In the lab, HfTiO4 (orthorhombic alpha-PbO2 type, disordered, Pbcn) shows a formation enthalpy of -2034 kJ/mol (powder, 298 K, oxide-melt solution calorimetry with tabulated oxide enthalpies). HfTiO4 (hafnium titanium oxide) in I4_1/a was studied in MS2 (remark: doubtful: it includes the strain energy of another functional's geometry), where its formation energy equals -3.31 eV per atom.

Within PBEsol, Mg2Sc2InGaC4 in I-42m is found to have a volume of 15.1 Å³ per atom.

Within r2SCAN+D3(BJ), GeSSe in P3m1 is found to have a computed smallest direct gap of 1.037 eV.

SnGeO4 in Cmmm was studied in RPBE, where its computed band gap equals 1.11 eV.